First-principles data

[PW91] trigonal ScMn2Sb2 in P-3m1, -2.4% biaxial strain in the (0001) plane: net spin moment = 0.00 μB/atom
[HSE03] orthorhombic TiO2 (titanium dioxide) in Pnma: calculated minimum direct band gap = 4.563 eV; vs experimental value: TiO2 (anatase, I41/amd): smallest direct gap 3.98 eV (experiment quoted from earlier work)
[AM05+SOC] SnGe in P63/mmc: density of states N(E) averaged over approximately E_F ± 0.2 eV = 0.511 states/eV per atom
[DFT-PBE] In2PAs in I-42d, +0.5% uniaxial strain along [001]: atomic volume = 28.0 Å³ per atom
[DFT-PBEsol] L12 ScGa3 in Pm-3m (remark: doubtful): average electron speed at the Fermi level = 6.870 10⁵ m/s
[DFT-PBEsol] orthorhombic CdSO4 (cadmium sulfate) in Cmcm: lowest zone-center optical phonon frequency (negative if imaginary) = 38.98 cm^-1, average electronic part of the relative permittivity = 3.185, polarization-averaged long-wavelength refractive index = 1.785
[HSE06@PBE] tetragonal K3TaO8 in I-42m: calculated band-gap energy = 5.60 eV
[DFT-r2SCAN] matlockite-type BaFI, -2.25% uniaxial strain along [110], other dimensions held: low-frequency dielectric constant = 8.7; vs experimental value: unstrained BaFI (P4/nmm): static permittivity 8.8
[RPBE] tetragonal RuNiAl2 in P4/mmm, +1.6% uniaxial strain along [001]: density of states N(E) averaged over approximately E_F ± 0.2 eV = 0.368 states/eV per atom, average electron speed at the Fermi level = 5.099 10⁵ m/s, E_strain = 2.508 meV atom⁻¹, σ (uniaxial, tension positive) = 3.611 GPa
[DFT-PBE] trigonal In3NPAs in P3m1, +1.5% biaxial strain in the (0001) plane: atomic volume = 24.3 Å³ per atom
[DFT-PBE] orthorhombic NbWV2Si4 in Pmm2, on the lattice of NbZrV2Si4: density of states N(E) averaged over approximately E_F ± 0.2 eV = 0.724 states/eV per atom
[DFT-r2SCAN] monoclinic MoTiCN in Pm, on the lattice of CrTiCN: density of states N(E) averaged over approximately E_F ± 0.4 eV = 0.279 states/eV per atom
[DFT-PBE] tetragonal MoAl2 in P4/mmm, +1.5% biaxial strain in the (001) plane: atomic volume = 19.6 Å³ per atom
[DFT-r2SCAN] trigonal TiSi3O8 in P3m1, +1.5% biaxial strain in the (10-10) plane (remark: doubtful): conduction-band effective mass = 5.41 mₑ
[PET-OMat-S (machine-learned potential)] tetragonal PtNi3AuZn3 in P-4m2, +1.6% biaxial strain in the (100) plane, other dimensions held: E_strain = 6.734 meV atom⁻¹, ⟨σ_∥⟩ (tension positive) = 4.768 GPa
[DFT-PBEsol] orthorhombic Hf3ZrN2 in Amm2: heat of formation = -1.41 eV/atom
[DFT-PBEsol] hexagonal LiNi2Si in P6_3/mmc (remark: doubtful): density of states N(E) averaged over approximately E_F ± 0.2 eV = 0.557 states/eV per atom
[DFT-PBEsol] orthorhombic ScIn2AlN4 in Cmmm: lowest zone-center optical phonon frequency (negative if imaginary) = 101.4 cm^-1
[MACE-MPA-0 (machine-learned potential)] monoclinic CdMnTe2 in C2/m: bulk elastic modulus = 47 GPa; vs experimental value: Cd0.5Mn0.5Te (alloy, zincblende, F-43m): bulk modulus 40 GPa (ultrasonic)
[DFT-PBE] LuCo3P2 in P6/mmm, on the lattice of HfCo3P2: net spin moment = 0.00 μB/atom
[PBE+D3(BJ)] monoclinic SnPtSe4 in P2/m: heat of formation = -0.39 eV/atom
[DFT-PBEsol] orthorhombic nickel germanide in Pnma, -2% biaxial strain in the (001) plane: atomic volume = 12.9 Å³ per atom; vs experimental value: unstrained NiGe (Pnma): volume 13.40 Å³/atom (diffraction)
[DFT (LDA)] monoclinic SiGe5N8 in Pm, +1.5% biaxial strain in the (010) plane, other dimensions held (remark: doubtful): m_h* (harmonic average over directions) = 5.457 mₑ
[DFT-PBE] BAs (boron arsenide), free-standing 2D crystal: electron affinity (EA) = 4.16 eV
[r2SCAN+rVV10] hexagonal MoSeTe in P-6m2: atomic volume = 23.0 Å³ per atom
[SevenNet-0 (machine-learned potential)] CoPtAsI in P3m1: elastic stiffness coefficient c11 = 124.7 GPa, elastic stiffness coefficient c12 = 110.6 GPa, elastic stiffness coefficient c13 = 110.9 GPa, elastic stiffness coefficient c33 = 194.1 GPa, elastic stiffness coefficient c44 = -35.84 GPa
[HSE06@PBE] rhombohedral indium oxide, +1% biaxial strain in the (10-10) plane: calculated band-gap energy = 2.29 eV; vs experimental value: unstrained In2O3 (corundum type, R-3c): band gap 3.0 eV (approximate)
[rev-vdW-DF2] marcasite-type ruthenium diantimonide in Pnnm, +1% biaxial strain in the (001) plane (remark: without LO-TO splitting): highest phonon wavenumber at q = 0 (without LO–TO splitting) = 222 cm^-1
[SCAN] trigonal WTaN2 in P3m1, on the lattice of WMoN2: density of states N(E) averaged over approximately E_F ± 0.2 eV = 0.710 states/eV per atom
[GFN1-xTB (tight binding)] monoclinic InGa2AlP4 in Cm, +4.5% shear strain between [010] and [001]: E_strain = 5.139 meV atom⁻¹, shear stress σ_s = 1.602 GPa
[SevenNet-0 (machine-learned potential)] Cu3Au-type MnPd3: atomic volume = 15.2 Å³ per atom; vs experimental value: MnPd3 (I4/mmm): volume 14.83 Å³/atom (diffraction)
[WC] NiAs-type chromium antimonide, +3.6% biaxial strain in the (10-10) plane, other dimensions held: calculated band-gap energy = 0.00 eV; vs experimental value: unstrained CrSb (P63/mmc): band gap 0 eV (metallic, no gap)